DFT results

With GGA-PBEsol, we obtain for Cd4SSe3 (Cm) a lattice parameter a of 15.72 Å, a unit-cell parameter b of 4.258 Å and a length of lattice vector c of 7.370 Å.
Calculations on As substituting for O (site 1 of 2) in BaZrO3 (I4/mcm) (1 in 18) with GGA-PBE yield a lattice parameter a of 6.092 Å, a length of lattice vector c of 8.504 Å, a mean dopant–neighbour distance over the 2 closest atoms of 2.518 Å and a relative change in volume per atom of 4.226 %.
Calculations on a B atom occupying a C lattice site (site 1 of 3) in Nb$_{2}$CN (Pm, no. 6) (1 in 6) with GGA-PBEsol yield a lattice parameter a of 4.421 Å, a unit-cell parameter b of 4.421 Å, a length of lattice vector c of 7.005 Å, a mean dopant–neighbour distance over the 6 closest atoms of 2.232 Å and a relative change in volume per atom of 0.679 %.
Calculations on W4S5Se3 (P3m1) with PBE+D3(BJ) yield a lattice parameter a of 3.199 Å and a length of lattice vector c of 24.76 Å.
With GGA-PBE, we obtain for Pd substituting for Ni in Fe6PtNi (Fm-3m) (1 in 4) a lattice parameter a of 7.375 Å, a mean dopant–neighbour distance over the 12 closest atoms of 2.664 Å and a relative change in volume per atom of 1.186 %.
Calculations on GaBP$_{2}$ (P3m1, no. 156) with GGA-PBEsol yield a lattice parameter a of 3.487 Å and a length of lattice vector c of 5.907 Å.
Calculations on a Ce atom occupying an Y lattice site in YIn$_{2}$AlO$_{6}$ (R3, no. 146) (25% Ce) with GGA-PBEsol yield a lattice parameter a of 5.442 Å, a length of lattice vector c of 13.84 Å, a mean dopant–neighbour distance over the 6 closest atoms of 2.372 Å and a relative change in volume per atom of 0.557 %.
With DFT-LDA, we obtain for Mg$_{3}$Zn$_{5}$O$_{8}$ (Amm2, no. 38) a lattice parameter a of 3.200 Å, a unit-cell parameter b of 12.76 Å and a length of lattice vector c of 8.976 Å.
Experiment gives InTaO4 (P2/c) a = 4.826, b = 5.775, c = 5.155 Å (wolframite, powder XRD, on the paper's own axes). With r²SCAN, we obtain for wolframite indium orthotantalate a lattice parameter a of 4.842 Å, a unit-cell parameter b of 5.799 Å and a length of lattice vector c of 5.168 Å.
With GGA-PBEsol, we obtain for Ta substituting for Lu in LuGa3 (Pm-3m) (25% Ta) a lattice parameter a of 4.094 Å, a mean dopant–neighbour distance over the 12 closest atoms of 2.868 Å and a relative change in volume per atom of -3.564 %.
Calculations on a Bi atom occupying a Se lattice site in 1T-hafnium(IV) selenide (1 in 18) with r²SCAN+D3(BJ) yield a lattice parameter a of 3.739 Å, a length of lattice vector c of 6.348 Å, a mean dopant–neighbour distance over the 3 closest atoms of 3.003 Å and a relative change in volume per atom of 1.280 %.
Calculations on HfWN2 (P-6m2) with GGA-PBE yield a lattice parameter a of 2.947 Å, a length of lattice vector c of 5.901 Å, a theoretical density of 14.61 g/cm³, an average nearest-neighbor distance ⟨d$_{NN}$⟩ of 2.211 Å and a shortest interatomic distance of 2.167 Å.
With PBE+D3(BJ), we obtain for ScSe₂Te₂V (P6̄m2) a lattice parameter a of 3.432 Å and a length of lattice vector c of 13.61 Å.
In experiments on CuZn (Pm-3m), a = 2.945 Å (CsCl type) and the density is 8.32 g/cm³ (zhanghengite, calculated from X-ray cell). Calculations on β-brass (CuZn) (Pm-3m, no. 221) with GGA-PBE yield a lattice parameter a of 2.968 Å, a theoretical density of 8.189 g/cm³, an average nearest-neighbor distance ⟨d$_{NN}$⟩ of 2.570 Å and a mean Cu–neighbor distance (8 nearest neighbors) of 2.570 Å.
Experiment gives GeSb2Te4 (stable, layered, R-3m) a density of 6.467 g/cm³ (calculated from lattice parameters). Calculations on GST-124 (R3m, no. 160) with rev-vdW-DF2 yield a lattice parameter a of 4.282 Å, a length of lattice vector c of 41.23 Å, a theoretical density of 6.289 g/cm³, an average nearest-neighbor distance ⟨d$_{NN}$⟩ of 2.993 Å and an average spacing between adjacent layers of 13.74 Å.
Calculations on N substituting for O in β-cristobalite SiO2 (I-42d) (1 in 16) with r²SCAN yield a lattice parameter a of 4.958 Å, a length of lattice vector c of 7.410 Å, a mean dopant–neighbour distance over the 2 closest atoms of 1.702 Å and a relative change in volume per atom of 1.117 %.
With GGA-PBEsol, we obtain for Be$_{3}$HgS$_{2}$Se$_{2}$ (R3m, no. 160) a lattice parameter a of 3.651 Å, a length of lattice vector c of 37.34 Å, a theoretical density of 5.196 g/cm³, an average nearest-neighbor distance ⟨d$_{NN}$⟩ of 2.185 Å and a shortest interatomic distance of 2.077 Å.
Calculations on a Zn atom occupying a Si lattice site (next to 3 Ni, 4 Ru and 6 Si) in RuNiSi$_{2}$ (P2$_{1}$, no. 4) (1 in 16) with GGA-PBEsol yield a lattice parameter a of 4.570 Å, a unit-cell parameter b of 4.607 Å, a length of lattice vector c of 4.575 Å, a mean dopant–neighbour distance over the 13 closest atoms of 2.647 Å and a relative change in volume per atom of 0.660 %.
With r²SCAN, we obtain for Mg$_{2}$CdZnS$_{2}$O$_{2}$ (Pm, no. 6) a lattice parameter a of 5.880 Å, a unit-cell parameter b of 3.707 Å, a length of lattice vector c of 6.268 Å, a theoretical density of 3.922 g/cm³, an average nearest-neighbor distance ⟨d$_{NN}$⟩ of 2.100 Å and a conventional-cell β of 91.84 °.
Calculations on a Sb atom occupying a Se lattice site (next to 4 Ga and 2 In) in InGaSe$_{2}$ (P4/mmm, no. 123) (1 in 16) with GGA-PBE yield a lattice parameter a of 4.078 Å, a length of lattice vector c of 5.777 Å, a mean dopant–neighbour distance over the 6 closest atoms of 2.925 Å and a relative change in volume per atom of 0.798 %.
Calculations on BiSb3SeTe5 (Cm) with PBE+D3(BJ) yield a lattice parameter a of 7.382 Å, a unit-cell parameter b of 4.262 Å and a length of lattice vector c of 19.88 Å.
With r²SCAN, we obtain for Ba3Ac (P63/mmc) a lattice parameter a of 8.730 Å and a length of lattice vector c of 7.018 Å.
Calculations on an Au atom occupying a Cu lattice site in Cu$_{3}$Sn (P6$_{3}$/mmc, no. 194) (1 in 18) with GGA-PBEsol yield a lattice parameter a of 5.509 Å, a length of lattice vector c of 4.289 Å, a mean dopant–neighbour distance over the 12 closest atoms of 2.755 Å and a relative change in volume per atom of 2.141 %.
With r²SCAN, we obtain for a Pd atom occupying a Co lattice site in VCoSi (F-43m, no. 216) (25% Pd) a lattice parameter a of 5.473 Å, a mean dopant–neighbour distance over the 8 closest atoms of 2.451 Å and a relative change in volume per atom of 5.240 %.